DFT results

Within HISS, GaCuDy2 (P4/mmm, No. 123) (-1.5% uniaxial strain parallel to [001]) (remark: not the ground state) is found to have an electronic density of states near the Fermi level (within about 0.2 eV) of 0.460 states/eV per atom, an electron spin polarization in an energy window around EF of 7.33 % and a largest single-site spin moment (m_max) of 5.075 Bohr magnetons.
Within MS-PBEl, CsRbV2N4 (F-43m) is found to have a volume of 18 Å^3/atom.
Pd2Yb (Fd-3m, No. 227) was studied in PET-OMat-S (machine-learned potential), where its volume equals 19 Å^3/atom.
Within DFT (PBEsol), gamma-Li3PO4 (+1% biaxial strain parallel to (010)) (remark: without LO-TO splitting) is found to have a highest phonon wavenumber at q = 0 (without LO–TO splitting) of 1119 cm^-1. In experiments on unstrained Li3PO4 (Pnma), the highest zone-centre phonon is 1153 cm⁻¹ (powder, infrared absorption).